With B3PW91, we obtain for ordered Hf0.8Zr0.2S2 (C2/m, #12) (+1.5% shear strain between [010] and [001]) a calculated band gap of 2.1 eV. With PBEsol, we obtain for Ag3HfF7 (Cm) (remark: doubtful) a hole conductivity effective mass (directional harmonic mean) of 5.741 m_e. With PBEsol, we obtain for InBPAs (R3m, #160) a formation energy per atom of 0.0 eV per atom. Calculations on MoNbS4 (R3m, #160) with r²SCAN+D3(BJ) yield a unit-cell parameter a of 3.251 Å, a unit cell dimension c of 36.18 Å, a density of 4.769 g/cc, an average nearest-neighbour interatomic distance of 2.435 Å, a shortest center-to-vertex distance in the S coordination polyhedron of 2.417 Å and a d_max from S to its first coordination shell of 2.453 Å. With HSE12, we obtain for SrCsSb (P63/mmc, #194) a CBM effective mass of 0.36 m_e. With HSE06, we obtain for BiFeTe (P21/c, #14) an avg. NN distance at the Bi site (4 neighbors) of 2.767 Å. With r²SCAN, we obtain for NiCoPd2Sb8 (P-1, #2) (+1.5% biaxial strain in the (001) plane) a d_max from Sb to its first coordination shell of 2.864 Å and a strain along the (001) plane normal of -1.129 %. Calculations on Cu5Co7 (P3m1) (on the lattice of Ru5Co7) with MGGAC yield a magnetic moment of 1.1 μB per atom. Calculations on C3H5NTe2 (P-1, #2) (at 2 GPa) with evGW@r²SCAN yield a calculated direct band gap of 3.992 eV. With MS2, we obtain for NiSiP2 (P-4m2) a density of states N(E) averaged over approximately EF ± 0.2 eV of 0.393 states/eV per atom and a mean Fermi velocity ⟨vF⟩ of 4.953 10⁵ m/s. Calculations on PbInScCl6 (P312, #149) with HSE06 (remark: doubtful: it includes the strain energy of another functional's geometry) yield a formation energy per atom of -1.6 eV per atom. With r²SCAN, we obtain for Cd3HgS4 (Pmm2) a calculated band gap of 1.0 eV. With HSE06+D3, we obtain for C4H5N3O2 (P1, #1) (at 2 GPa) (remark: doubtful) a CBM effective mass of 2.85 m_e. With r²SCAN, we obtain for Cu2PdSi (I4/mmm, #139) a unit-cell parameter a of 3.579 Å, a unit cell dimension c of 7.830 Å, a density of 8.662 g/cc, an average nearest-neighbour interatomic distance of 2.531 Å and a d_min(Pd–any atom) of 2.531 Å. Calculations on CuZn3Fe4V4 (I4mm, #107) with r²SCAN (remark: doubtful) yield a density of 7.605 g/cc, an average nearest-neighbour interatomic distance of 2.471 Å, a unit-cell parameter a of 4.169 Å, a unit cell dimension c of 17.25 Å and an avg. NN distance at the Fe site (14 neighbors) of 2.691 Å. With TASK, we obtain for Ta2Zr2C3 (C2/m, #12) (+4.5% shear strain between [001] and [010]) a density of states N(E) averaged over approximately EF ± 0.2 eV of 0.268 states/eV per atom. With rVV10, we obtain for C24H15F6O8PS8 (P-1, #2) a unit-cell parameter a of 7.124 Å, a length of lattice vector b of 9.980 Å, a unit cell dimension c of 10.77 Å, a density of 1.994 g/cc and an average nearest-neighbour interatomic distance of 1.328 Å. When it is measured, a = 7.248, b = 10.268, c = 10.859 Å (270 K, synchrotron X-ray diffraction, on the paper's own axes). With r²SCAN, we obtain for rhombohedral CaUO4 (remark: without LO-TO splitting) a highest Γ-point phonon frequency of 691 cm^-1. In experiments on it, the highest zone-centre phonon is 695 cm⁻¹ (powder, micro-Raman spectroscopy). Calculations on Ba4AsSe3 (Pm-3m, #221) with r²SCAN yield a formation energy per atom of -2.0 eV per atom. With r²SCAN+SOC, we obtain for Cu3Ag7 (C2/m, #12) a calculated band gap of 0.0 eV. With HSE06, we obtain for CrHg3 (I4/mmm) (remark: not the ground state) a mean atomic volume of 22 A^3/atom. Calculations on Al (Fm-3m) with LDA yield a mean atomic volume of 16 A^3/atom. As measured, it has a volume of 16.41 Å³/atom (diffraction). Calculations on tetragonal rutile SnO2 (-0.8% uniaxial strain along [110]) with r²SCAN+rVV10 yield a strain energy of 0.899 meV/atom and a longitudinal stress in uniaxial tension (+) or compression (−) of -3.022 GPa. With GFN1-xTB (tight binding), we obtain for AlB4N5 (I-4, #82) (-1.5% uniaxial strain along [001]) a hole conductivity effective mass (directional harmonic mean) of 0.933 m_e, a strain energy of 2.110 meV/atom and a longitudinal stress in uniaxial tension (+) or compression (−) of -6.506 GPa.